Computed values

| Crystal | Space group | System | Method | Remark | Result | experimental value |
|---|---|---|---|---|---|---|
| ordered W0.5Mo0.5 | #67 | +2% biaxial strain in the (010) plane | r²SCAN | without LO-TO splitting | highest Γ-point phonon frequency 242 cm^-1 | - |
| HfVB2 | #194 | - | GGA-PBE | - | lattice parameter a 3.406 angstrom; cell length c 9.520 angstrom | - |
| ordered Ta0.5Nb0.5N | #150 | - | GGA-PBEsol | - | lattice parameter a 5.183 angstrom; cell length c 5.786 angstrom; density 11.17 g/cm^3; nearest-neighbor distance averaged over all atoms 2.074 angstrom | - |
| InTe | I4/mcm | - | GGA-PBE | without LO-TO splitting | highest Γ-point phonon frequency 176 cm^-1 | - |
| Ga2AlAs2Sb | #119 | - | PET-MAD-S 1.6 (machine-learned potential) | - | average volume per atom 24.8 Å^3/atom | - |
| wurtzite AlAs | #186 | - | MACE-MPA-0 (machine-learned potential) | - | lowest optical phonon frequency at Γ (imaginary shown as negative) 86.02 cm^-1 | - |
| Ti4Mo4C5 | #8 | +2% biaxial strain in the (010) plane, other dimensions held | PET-OMAD-S (machine-learned potential) | - | total energy per atom referenced to zero strain 14.24 meV/atom; mean in-plane stress σ_∥ (positive = tensile) 9.112 GPa | - |
| TiSTe | - | 2D form, -0.75% uniaxial strain in its plane, at right angles to a shortest lattice vector | revPBE | - | D(E) averaged from about 0.2 eV below to about 0.2 eV above E_F 0.312 states/eV per atom; total energy per atom referenced to zero strain 0.428 meV/atom; uniaxial membrane stress (negative in compression) -0.421 N/m | - |
| CrFeCoSi | #216 | at 20 GPa | GGA-PBEsol | - | net magnetization 0.58 μB/atom | CrFeCoSi (alloy, Fm-3m) at ambient pressure: saturation moment per atom = 0.705 μB (saturation magnetization) |
| SiC | #51 | - | BLYP | - | lowest optical phonon frequency at Γ (imaginary shown as negative) 213.8 cm^-1 | - |
| ZnMn2S4 | #227 | - | r²SCAN | - | D(E) averaged from about 0.4 eV below to about 0.4 eV above E_F 0.501 states/eV per atom; near-E_F spin polarization 39.96 %; largest atomic spin magnetic moment 3.551 μB | - |
| Co2ZrSi2 | #139 | - | GGA-PBEsol | - | D(E) averaged from about 0.2 eV below to about 0.2 eV above E_F 0.493 states/eV per atom | - |